Calculated properties

When TaV$_{2}$Ga in P4/mmm, #123 is calculated with r²SCAN (remark: metallic, and in good metals electrons carry most of the heat), the electronic thermal conductivity by Wiedemann Franz at 300 K is 23 W/(m K), the bulk over shear modulus is 1.63, the longitudinal sound speed is 5.20 km/s, the transverse sound speed is 3.02 km/s, the mean sound speed is 3.35 km/s, the Debye temperature is 403 K and the minimum lattice thermal conductivity is 1.0 W/(m K).

When SrCaPtAl in R3m, #160 is calculated with r²SCAN+rVV10 (remark: metallic, and in good metals electrons carry most of the heat), the electronic thermal conductivity by Wiedemann Franz at 300 K (r2SCAN) is 24 W/(m K), the bulk over shear modulus is 4.21, the longitudinal sound speed is 2.91 km/s, the transverse sound speed is 1.23 km/s, the mean sound speed is 1.40 km/s, the Debye temperature is 132 K and the minimum lattice thermal conductivity is 0.30 W/(m K).

We ran r²SCAN on LuNiSi$_{2}$ in Cmcm, #63 (remark: metallic, and in good metals electrons carry most of the heat) and found that its electronic thermal conductivity by Wiedemann Franz at 300 K is 42 W/(m K), its bulk over shear modulus is 2.01, its longitudinal sound speed is 5.42 km/s, its transverse sound speed is 2.97 km/s, its mean sound speed is 3.31 km/s, its Debye temperature is 396 K and its minimum lattice thermal conductivity is 1.0 W/(m K).

When Ti$_{4}$GaSnN$_{2}$ in P$\bar{6}$m2, #187 is calculated with r²SCAN (remark: metallic, and in good metals electrons carry most of the heat), the electronic thermal conductivity by Wiedemann Franz at 300 K is 27 W/(m K), the bulk over shear modulus is 1.63, the longitudinal sound speed is 6.94 km/s, the transverse sound speed is 4.03 km/s, the mean sound speed is 4.47 km/s, the Debye temperature is 558 K and the minimum lattice thermal conductivity is 1.5 W/(m K).

When MgZrRh$_{4}$Zn$_{2}$ in P4/mmm, #123 is calculated with r²SCAN (remark: metallic, and in good metals electrons carry most of the heat), the electronic thermal conductivity by Wiedemann Franz at 300 K is 80 W/(m K), the bulk over shear modulus is 2.30, the longitudinal sound speed is 5.41 km/s, the transverse sound speed is 2.84 km/s, the mean sound speed is 3.17 km/s, the Debye temperature is 386 K and the minimum lattice thermal conductivity is 1.0 W/(m K).

We ran r²SCAN on LaCuGe in P$\bar{6}$m2, #187 (remark: metallic, and in good metals electrons carry most of the heat) and found that its electronic thermal conductivity by Wiedemann Franz at 300 K is 9.9 W/(m K), its bulk over shear modulus is 1.84, its longitudinal sound speed is 4.55 km/s, its transverse sound speed is 2.55 km/s, its mean sound speed is 2.84 km/s, its Debye temperature is 302 K and its minimum lattice thermal conductivity is 0.68 W/(m K). Experimentally, LaCuGe (alloy, P6/mmm) has a Debye temperature of 231 K (calorimetric, heat capacity below 10 K).

When PtSbTe in Pmn21 is calculated with r²SCAN+rVV10 (remark: metallic, and in good metals electrons carry most of the heat), the electronic thermal conductivity by Wiedemann Franz at 300 K (r2SCAN) is 23 W/(m K), the bulk over shear modulus is 3.40, the longitudinal sound speed is 3.83 km/s, the transverse sound speed is 1.76 km/s, the mean sound speed is 1.99 km/s, the Debye temperature is 203 K and the minimum lattice thermal conductivity is 0.48 W/(m K).

We ran r²SCAN on Ta$_{2}$VC$_{2}$ in R$\bar{3}$m, #166 (remark: metallic, and in good metals electrons carry most of the heat) and found that its electronic thermal conductivity by Wiedemann Franz at 300 K is 45 W/(m K), its bulk over shear modulus is 1.57, its longitudinal sound speed is 6.41 km/s, its transverse sound speed is 3.76 km/s, its mean sound speed is 4.17 km/s, its Debye temperature is 544 K and its minimum lattice thermal conductivity is 1.5 W/(m K).

When Sc3Cu4Ge4 in Immm is calculated with r²SCAN (remark: metallic, and in good metals electrons carry most of the heat), the electronic thermal conductivity by Wiedemann Franz at 300 K is 37 W/(m K), the bulk over shear modulus is 1.64, the longitudinal sound speed is 5.74 km/s, the transverse sound speed is 3.33 km/s, the mean sound speed is 3.69 km/s, the Debye temperature is 439 K and the minimum lattice thermal conductivity is 1.1 W/(m K).

When Nb2NiAl3 in P63/mmc is calculated with r²SCAN (remark: metallic, and in good metals electrons carry most of the heat), the electronic thermal conductivity by Wiedemann Franz at 300 K is 42 W/(m K), the bulk over shear modulus is 1.41, the longitudinal sound speed is 7.36 km/s, the transverse sound speed is 4.44 km/s, the mean sound speed is 4.91 km/s, the Debye temperature is 596 K and the minimum lattice thermal conductivity is 1.5 W/(m K).

When HfTiMoPd in P4mm, #99 is calculated with r²SCAN (remark: metallic, and in good metals electrons carry most of the heat), the electronic thermal conductivity by Wiedemann Franz at 300 K is 38 W/(m K), the bulk over shear modulus is 3.02, the longitudinal sound speed is 4.78 km/s, the transverse sound speed is 2.29 km/s, the mean sound speed is 2.57 km/s, the Debye temperature is 299 K and the minimum lattice thermal conductivity is 0.79 W/(m K).

We ran r²SCAN on TaNb4Mo3 in P4/mmm (remark: metallic, and in good metals electrons carry most of the heat) and found that its electronic thermal conductivity by Wiedemann Franz at 300 K is 76 W/(m K), its bulk over shear modulus is 3.34, its longitudinal sound speed is 5.39 km/s, its transverse sound speed is 2.50 km/s, its mean sound speed is 2.81 km/s, its Debye temperature is 325 K and its minimum lattice thermal conductivity is 0.87 W/(m K).

We ran r²SCAN on TaRu$_{3}$ in P$\bar{6}$m2, #187 (remark: metallic, and in good metals electrons carry most of the heat) and found that its electronic thermal conductivity by Wiedemann Franz at 300 K is 32 W/(m K), its bulk over shear modulus is 4.69, its longitudinal sound speed is 5.15 km/s, its transverse sound speed is 2.10 km/s, its mean sound speed is 2.38 km/s, its Debye temperature is 289 K and its minimum lattice thermal conductivity is 0.87 W/(m K).

We ran r²SCAN on Ba$_{2}$MgAl$_{7}$ in P$\bar{4}$m2, #115 (remark: metallic, and in good metals electrons carry most of the heat) and found that its electronic thermal conductivity by Wiedemann Franz at 300 K is 31 W/(m K), its bulk over shear modulus is 1.32, its longitudinal sound speed is 5.56 km/s, its transverse sound speed is 3.41 km/s, its mean sound speed is 3.77 km/s, its Debye temperature is 387 K and its minimum lattice thermal conductivity is 0.82 W/(m K).

When Y4AsTe3 in Cmmm is calculated with r²SCAN+rVV10 (remark: metallic, and in good metals electrons carry most of the heat), the electronic thermal conductivity by Wiedemann Franz at 300 K (r2SCAN) is 17 W/(m K), the bulk over shear modulus is 1.80, the longitudinal sound speed is 4.45 km/s, the transverse sound speed is 2.51 km/s, the mean sound speed is 2.80 km/s, the Debye temperature is 274 K and the minimum lattice thermal conductivity is 0.57 W/(m K).

When HoGa$_{2}$ in P6/mmm, #191 is calculated with r²SCAN (remark: metallic, and in good metals electrons carry most of the heat), the electronic thermal conductivity by Wiedemann Franz at 300 K is 24 W/(m K), the bulk over shear modulus is 1.34, the longitudinal sound speed is 4.52 km/s, the transverse sound speed is 2.76 km/s, the mean sound speed is 3.05 km/s, the Debye temperature is 333 K and the minimum lattice thermal conductivity is 0.75 W/(m K).

When V6RuPd in Pm-3 is calculated with r²SCAN (remark: metallic, and in good metals electrons carry most of the heat), the electronic thermal conductivity by Wiedemann Franz at 300 K is 27 W/(m K), the bulk over shear modulus is 2.16, the longitudinal sound speed is 6.82 km/s, the transverse sound speed is 3.65 km/s, the mean sound speed is 4.07 km/s, the Debye temperature is 510 K and the minimum lattice thermal conductivity is 1.4 W/(m K).

We ran r²SCAN on Tb$_{4}$PtGa$_{12}$ in Im$\bar{3}$m, #229 (remark: metallic, and in good metals electrons carry most of the heat) and found that its electronic thermal conductivity by Wiedemann Franz at 300 K is 27 W/(m K), its bulk over shear modulus is 1.43, its longitudinal sound speed is 4.44 km/s, its transverse sound speed is 2.67 km/s, its mean sound speed is 2.96 km/s, its Debye temperature is 333 K and its minimum lattice thermal conductivity is 0.78 W/(m K).

We ran r²SCAN on Ta$_{4}$W$_{2}$Mo$_{3}$ in P$\bar{3}$m1, #164 (remark: metallic, and in good metals electrons carry most of the heat) and found that its electronic thermal conductivity by Wiedemann Franz at 300 K is 120 W/(m K), its bulk over shear modulus is 2.73, its longitudinal sound speed is 4.94 km/s, its transverse sound speed is 2.45 km/s, its mean sound speed is 2.75 km/s, its Debye temperature is 321 K and its minimum lattice thermal conductivity is 0.84 W/(m K).

When DyZn12 in I4/mmm is calculated with r²SCAN (remark: metallic, and in good metals electrons carry most of the heat), the electronic thermal conductivity by Wiedemann Franz at 300 K is 73 W/(m K), the bulk over shear modulus is 1.56, the longitudinal sound speed is 4.70 km/s, the transverse sound speed is 2.76 km/s, the mean sound speed is 3.06 km/s, the Debye temperature is 369 K and the minimum lattice thermal conductivity is 0.93 W/(m K).

We ran r²SCAN on Ta$_{3}$SiC in Cmcm, #63 (remark: metallic, and in good metals electrons carry most of the heat) and found that its electronic thermal conductivity by Wiedemann Franz at 300 K (PBEsol) is 21 W/(m K), its bulk over shear modulus is 1.92, its longitudinal sound speed is 5.63 km/s, its transverse sound speed is 3.13 km/s, its mean sound speed is 3.48 km/s, its Debye temperature is 428 K and its minimum lattice thermal conductivity is 1.1 W/(m K).

We ran r²SCAN on VAl in Cmmm, #65 (remark: metallic, and in good metals electrons carry most of the heat) and found that its electronic thermal conductivity by Wiedemann Franz at 300 K is 59 W/(m K), its bulk over shear modulus is 1.38, its longitudinal sound speed is 7.07 km/s, its transverse sound speed is 4.29 km/s, its mean sound speed is 4.75 km/s, its Debye temperature is 579 K and its minimum lattice thermal conductivity is 1.5 W/(m K).

We ran r²SCAN on FePd$_{8}$ in I4/mmm, #139 (remark: metallic, and in good metals electrons carry most of the heat) and found that its electronic thermal conductivity by Wiedemann Franz at 300 K (PBEsol) is 120 W/(m K), its bulk over shear modulus is 2.87, its longitudinal sound speed is 4.89 km/s, its transverse sound speed is 2.38 km/s, its mean sound speed is 2.68 km/s, its Debye temperature is 325 K and its minimum lattice thermal conductivity is 0.90 W/(m K).

We ran r²SCAN on Sc$_{2}$SbSe in P4/mmm, #123 (remark: metallic, and in good metals electrons carry most of the heat) and found that its electronic thermal conductivity by Wiedemann Franz at 300 K is 21 W/(m K), its bulk over shear modulus is 1.62, its longitudinal sound speed is 5.18 km/s, its transverse sound speed is 3.01 km/s, its mean sound speed is 3.34 km/s, its Debye temperature is 349 K and its minimum lattice thermal conductivity is 0.77 W/(m K).